Within HSE06@PBE, orthorhombic WMoS4 (Pmmn, #59) is found to have a calculated bandgap energy of 1.30 eV. In experiments on WMoS4 (alloy, P63/mmc), the band gap is 1.4 eV (photoluminescence at ambient conditions).